Computed values

BaCuTeF (P4/nmm) / GGA-PBEsol / mean atomic volume: 22 Å³/atom
pyrite-type OsS2 (Pa-3) / BEEF-vdW / mean atomic volume: 15 Å³/atom; vs lab value: volume = 14.79 Å³/atom (diffraction)
zinc-blende GaAs (F-43m) / PBE+D3 / mean atomic volume: 23 Å³/atom; vs lab value: volume = 22.59 Å³/atom (diffraction)
NH4Cl phase III / HSEsol / mean atomic volume: 9 Å³/atom
Er3Al5O12 garnet / revTPSS / mean atomic volume: 11 Å³/atom; vs lab value: volume = 10.78 Å³/atom (293 K, diffraction)
B2 RuAl (Pm-3m) / GGA-PBEsol / mean atomic volume: 13 Å³/atom; vs lab value: volume = 13.39 Å³/atom (diffraction)
KCN (Pmmn) / revTPSS / mean atomic volume: 23 Å³/atom
AlB2-type TaB2 / LAK / mean atomic volume: 9 Å³/atom; vs lab value: volume = 8.98 Å³/atom (diffraction)
zinc blende CuCl (F-43m) / MS2 / mean atomic volume: 19 Å³/atom; vs lab value: volume = 19.90 Å³/atom (diffraction)
monoclinic Sm2O3 / MACE-MPA-0 (a learned potential that was trained on PBE), at its own relaxed structure and not DFT's / mean atomic volume: 15 Å³/atom; vs lab value: volume = 14.97 Å³/atom (diffraction)
CrSb2 (Pnnm) / HSE / mean atomic volume: 24 Å³/atom; vs lab value: volume = 22.59 Å³/atom (diffraction)
pyrite-type MnTe2 / optB86b-vdW / mean atomic volume: 23 Å³/atom; vs lab value: volume = 27.89 Å³/atom (diffraction)
α-NaVO3 / DFT-LDA / mean atomic volume: 13 Å³/atom; vs lab value: NaVO3 (Cc): volume = 13.74 Å³/atom (diffraction)
GdVO4 (I41/amd) / revPBE+D3 / mean atomic volume: 14 Å³/atom; vs lab value: volume = 13.86 Å³/atom (293 K, diffraction)
B19 TiPt / optB88-vdW / mean atomic volume: 16 Å³/atom; vs lab value: TiPt (Pm-3m): volume = 16.26 Å³/atom (diffraction)
spinel CdFe2O4 (Fd-3m) / BLYP / mean atomic volume: 12 Å³/atom
Eu (Im-3m) / DFT-LDA / mean atomic volume: 35 Å³/atom
hexagonal FeGe / B3LYP / mean atomic volume: 16 Å³/atom; vs lab value: FeGe (P213): volume = 12.89 Å³/atom (diffraction)
MgO / AM05 / mean atomic volume: 9 Å³/atom; vs lab value: volume = 9.35 Å³/atom (300 K, diffraction)
A15 Nb3Pb / r2SCAN+D4 / mean atomic volume: 19 Å³/atom; vs lab value: volume = 18.96 Å³/atom (diffraction)
CaPtO3 (Cmcm) / vdW-DF3-opt2 / mean atomic volume: 11 Å³/atom; vs lab value: volume = 11.40 Å³/atom (diffraction)
orthorhombic LuFeO3 (Pnma) / AM05 / mean atomic volume: 11 Å³/atom; vs lab value: volume = 10.94 Å³/atom (diffraction)
CaSnSiO5 (C2/c) / HSE / mean atomic volume: 12 Å³/atom; vs lab value: volume = 12.16 Å³/atom (diffraction)
tetragonal U3Si / HSE06+D3 / mean atomic volume: 18 Å³/atom; vs lab value: volume = 19.77 Å³/atom (diffraction)